{"formula": "Al₄SnS₄", "sg": "Pa3̄, No. 205", "xc": "r²SCAN", "heat of formation [eV atom⁻¹]": -0.95}
{"formula": "Y₃AlS₆", "sg": "R3, No. 146", "xc": "r²SCAN", "heat of formation [eV atom⁻¹]": -2.04}
{"formula": "Ti₂PTe₂", "sg": "R3̄m, No. 166", "xc": "r²SCAN", "heat of formation [eV atom⁻¹]": -1.03}
{"formula": "Li₂NiSn₂", "sg": "I4₁/amd, No. 141", "xc": "r²SCAN", "heat of formation [eV atom⁻¹]": -0.34}
{"formula": "Cs2MgCdCl6", "sg": "P-3m1", "xc": "r2SCAN+rVV10", "heat of formation [eV atom⁻¹]": -2.10}
{"formula": "zinc indium selenide", "sg": "P6₃mc, No. 186", "xc": "HSE06+D3", "heat of formation [eV atom⁻¹]": -0.64}
{"formula": "rhodium(III) bromide", "sg": "C2/m, No. 12", "measured": "formation enthalpy = -50 kcal/mol (298 K)", "xc": "r2SCAN+rVV10", "heat of formation [eV atom⁻¹]": -0.56}
{"formula": "FeTi₃Te₆", "sg": "P3̄1m, No. 162", "xc": "r²SCAN", "heat of formation [eV atom⁻¹]": -0.68}
{"formula": "ordered Ba₀.₅Sr₀.₅Sn₃", "sg": "P6̄m2, No. 187", "xc": "r²SCAN", "heat of formation [eV atom⁻¹]": -0.43}
{"formula": "LaPtSi₃", "sg": "I4mm, No. 107", "xc": "PBEsol", "heat of formation [eV atom⁻¹]": -0.92}
{"formula": "Pd2AgHg", "sg": "I4/mmm", "xc": "r²SCAN", "heat of formation [eV atom⁻¹]": -0.19}
{"formula": "NaLi3SiO4", "sg": "I41/a", "xc": "r²SCAN", "heat of formation [eV atom⁻¹]": -2.51}
{"formula": "LaRh₆Ge₄", "sg": "P6̄m2, No. 187", "xc": "r²SCAN", "heat of formation [eV atom⁻¹]": -0.79}
{"formula": "BiCuSCl₂", "sg": "Cmcm, No. 63", "xc": "HSE06", "heat of formation [eV atom⁻¹]": -0.68}
{"formula": "Pb(OH)Br", "sg": "Pnma", "xc": "r²SCAN", "heat of formation [eV atom⁻¹]": -1.18}
{"formula": "strontium plumbate", "sg": "R3̄, No. 148", "measured": "SrPbO3 (Pnma): formation enthalpy = -949.4 kJ/mol (powder, 298.15 K, isoperibol solution calorimetry in 6M HCl)", "xc": "HSE06", "heat of formation [eV atom⁻¹]": -1.70}
{"formula": "Mg₂ZnP₂", "sg": "P2/m, No. 10", "xc": "r²SCAN", "heat of formation [eV atom⁻¹]": -0.63}
{"formula": "CsPt₄Ge₃", "sg": "P4/mmm, No. 123", "xc": "r2SCAN+rVV10", "heat of formation [eV atom⁻¹]": -0.44}
{"formula": "AlSn₂TaO₆", "sg": "R3m, No. 160", "xc": "HSE06", "heat of formation [eV atom⁻¹]": -2.15}
{"formula": "ordered Ba₂NBr₀.₈Cl₀.₂", "sg": "R3̄m, No. 166", "xc": "r2SCAN+rVV10", "heat of formation [eV atom⁻¹]": -1.53}
{"formula": "AlSbO4", "sg": "Cmmm", "xc": "HSE06", "heat of formation [eV atom⁻¹]": -2.14}
{"formula": "NaAgI₂", "sg": "Pmn2₁, No. 31", "xc": "r²SCAN", "heat of formation [eV atom⁻¹]": -0.85}
{"formula": "As2Xe", "sg": "P63/mmc", "xc": "r2SCAN+D4", "heat of formation [eV atom⁻¹]": 0.07}
{"formula": "TbNi₂In", "sg": "Fm3̄m, No. 225", "xc": "r²SCAN", "heat of formation [eV atom⁻¹]": -0.37}